CaMg2Sb2 [P-3m1], +2.4% biaxial strain in the (10-10) plane, other dimensions held
functional: GGA-PBEsol
mean distance to the nearest neighbour: 2.939 Å
shortest distance from Ca to its first shell of neighbours: 3.261 Å
longest distance from Ca to its first shell of neighbours: 3.304 Å

O2Sn [P6_422]
functional: GGA-PBE
volume: 23.3 Å³ per atom
measured: O2Sn (P42/mnm): volume 11.91 Å³/atom (diffraction)

WGeSi [I4mm], -3% biaxial strain in the (001) plane
functional: GGA-PBE
density of states within about 0.2 eV of the Fermi level: 0.204 states/eV per atom
mean Fermi velocity: 5.127 10⁵ m/s

CoCu3 [R-3m]
functional: DFT-LDA
density of states within about 0.2 eV of the Fermi level: 0.697 states/eV per atom
mean Fermi velocity: 4.214 10⁵ m/s
spin polarisation near the Fermi level: -52.72 %
largest spin moment on one atom: 1.523 μB

Li2NbO6Sb [R3]
functional: r²SCAN
theoretical smallest direct gap: 3.489 eV

TaVN2 [P-3m1]
functional: MACE-MPA-0 (machine-learned potential)
shear modulus (Hill average): 116.5 GPa
Young's modulus (Hill average): 306.0 GPa
elastic constant C11: 448.8 GPa
elastic constant C12: 198.7 GPa
elastic constant C13: 171.7 GPa
elastic constant C33: 476.2 GPa

Bi2O6PbTi [R32], at a pressure of 6 GPa
functional: HSE
theoretical band gap: 1.65 eV

ceria (CeO2) [Fm-3m], under uniaxial strain of -2% in the [110] direction
functional: GGA-PBE
energy relative to the unstrained cell: 2.898 meV/atom
uniaxial stress, positive in tension: -3.369 GPa

O2Ti [P6_222]
functional: r²SCAN
remark: doubtful: it includes the strain energy of another functional's geometry
energy relative to the P3121 structure: 0.04 meV/atom

InLi2Nd [Fm-3m]
functional: SCAN
remark: not the ground state
largest spin moment on one atom: 2.795 μB

SnGe [Imm2], +1.2% uniaxial strain along [010]
functional: r²SCAN
longest distance from Sn to its first shell of neighbours: 2.789 Å
mean transverse strain: -0.279 %

Al2BaO6Ti [R32], at a pressure of 4 GPa
functional: revPBE
theoretical band gap: 1.55 eV

PbFCl-type BiBrO, +2.4% equibiaxial strain in (001)
functional: MACE-MPA-0+D3(BJ) (machine-learned potential)
energy relative to the unstrained cell: 10.47 meV/atom
mean in-plane stress, positive in tension: 3.310 GPa

NbS3SeW [P3m1], uniaxial strain ∥ [11-20]: +2%, transverse dimensions constant
functional: GGA-PBE
density of states within about 0.2 eV of the Fermi level: 0.449 states/eV per atom

GeSnO3 [Pm-3m], on the lattice of GeTiO3
functional: vdW-DF-cx
shear modulus (Hill average): 103.3 GPa
Young's modulus (Hill average): 276.9 GPa
elastic constant C11: 540.6 GPa
elastic constant C12: 163.1 GPa
elastic constant C44: 67.37 GPa

1T-PtSe2 [P-3m1], -0.75% biaxial strain in the (0001) plane
functional: r²SCAN
density of states within about 0.2 eV of the Fermi level: 0.192 states/eV per atom
mean Fermi velocity: 4.558 10⁵ m/s